We ran r2SCAN+rVV10 on Li3SiTe3 (C2/m) and found that its density is 3.96 g/cm^3 and its cohesion energy is 3.20 eV per atom.

We ran r2SCANh on ZnGa14GeN16 (Pmm2) and found that its E_f is -0.61 eV per atom.

We ran r2SCANh on Ca3Ag8BeV16O48 (P1) and found that its calculated band gap is 2.67 eV.

When a (10-11)-oriented surface of ordered In0.5Al1.5Te3 (P3_1) is calculated with r2SCAN, the specific surface energy is 0.35 J m-2.

We ran r2SCAN on HfZrCo2Si8Sb4 (I422) and found that its total magnetic moment per atom is 0.00 Bohr magnetons per atom.

We ran r2SCAN+rVV10 on HgSn2Ge12As2 (P-3m1) and found that its modulus of rigidity (G) is 36 GPa and its elastic modulus is 90 GPa.

We ran r2SCAN on a (01-12)-oriented surface of Al3O3N (R-3m) and found that its specific surface energy is 1.90 J m-2.

We ran r2SCAN on MnFeOs2 (Cmcm) and found that its highest magnetic moment on any atom is 3.08 μB, its magnetisation μ0M is 0.02 T and its absolute spin polarisation at the Fermi level is 10 %.

When a (100)-oriented surface of NiGeTe (P2_13) (slab: large) is calculated with r2SCAN, the r²SCAN adsorption energy of H is -0.07 eV, the ΔE_ads(CO) at the r²SCAN level is -1.08 eV and the r2SCAN adsorption energy of H relative to that of CO is 1.01 eV.

When SnSO4 (Pnma) is calculated with r2SCAN, the bulk modulus K is 17 GPa.

When CsGaTe2 (C2/c) is calculated with HSE06, the calculated Eg (direct) is 2.38 eV.

When La2HfTe4Se (Pnma) is calculated with r2SCAN+rVV10, the density is 7.45 g/cm^3 and the cohesion energy is 5.14 eV per atom.

We ran r2SCAN on Ho2InGe2 (P4/mbm) and found that its bulk modulus K is 75 GPa.

We ran HSE06 on Na3BiO4 (P2/c) and found that its calculated band gap is 2.61 eV. Measurements on it find a band gap of 2.61 eV (monoclinic, powder).

We ran r2SCAN on YAgO2 (R-3m) and found that its density is 5.76 g/cm^3, its energy relative to competing phases is -6 meV per atom and its cohesion energy is 5.65 eV per atom.

When Ba2Sc4Os2SnGe (P4/nmm) is calculated with PBEsol, the total magnetic moment per atom is 0.00 Bohr magnetons per atom.